Calculated properties

Calculations on cubic SrTiO3 in Pm-3m (-0.8% biaxial strain in the (001) plane) with PBE0 yield a calculated E<sub>g</sub>^dir of 4.424 eV. Experiment gives unstrained SrTiO3 (perovskite, Pm-3m) a smallest direct gap of 3.75 eV (ellipsometry).

Calculations on ordered CdS<sub>0.5</sub>Se<sub>0.5</sub> in R3m with PBE0@PBE yield a calculated E<sub>g</sub>^dir of 2.219 eV.

Calculations on a 2D slab of CuTe<sub>2</sub>Br (fixed CuTe<sub>2</sub>Cl cell) with HSE06 yield a calculated E<sub>g</sub>^dir of 2.102 eV.

With PBE, we obtain for a 2D slab of Sb<sub>2</sub>Te<sub>3</sub> (antimony tritelluride) (remark: doubtful) a calculated E<sub>g</sub>^dir of 0.928 eV.

With GW (G0W0 from PBE), we obtain for Janus SnSSe a calculated E<sub>g</sub>^dir of 1.815 eV.

With LDA, we obtain for Tl2CdSnTe4 in I-42m (+1.5% uniaxial strain along [110]) a calculated E<sub>g</sub>^dir of 0.518 eV.

With PBE, we obtain for a 2D slab of WSeS (tungsten sulfoselenide) (ε = +2.25% along the shortest lattice translation, zero transverse strain) a calculated E<sub>g</sub>^dir of 1.515 eV.

Calculations on ordered Y<sub>3</sub>Al<sub>0.5</sub>Ga<sub>0.5</sub>N<sub>4</sub> in C2/m (fixed Y<sub>6</sub>ScGaN<sub>8</sub> cell) with PBE yield a calculated E<sub>g</sub>^dir of 0.850 eV.

With HSE06, we obtain for Sc<sub>3</sub>Li<sub>2</sub>NaN<sub>3</sub>Cl<sub>3</sub> in Cm a calculated E<sub>g</sub>^dir of 4.854 eV.

Calculations on AlScSi<sub>2</sub>O<sub>7</sub> in C2 (-1.5% (100) biaxial strain) with HSE06 yield a calculated E<sub>g</sub>^dir of 6.549 eV.

Calculations on α-quartz silicon dioxide in P3<sub>2</sub>21 with HSE06@PBE yield a calculated E<sub>g</sub>^dir of 7.835 eV. Experiment gives SiO2 (P42/mnm) an optical gap of 8.75 eV (single crystal, 290 K, optical absorption threshold).

With HSE06@PBE, we obtain for Al8AsP3Sb4 in R3m (+3% uniaxial strain along [11-20]) a calculated E<sub>g</sub>^dir of 0.811 eV.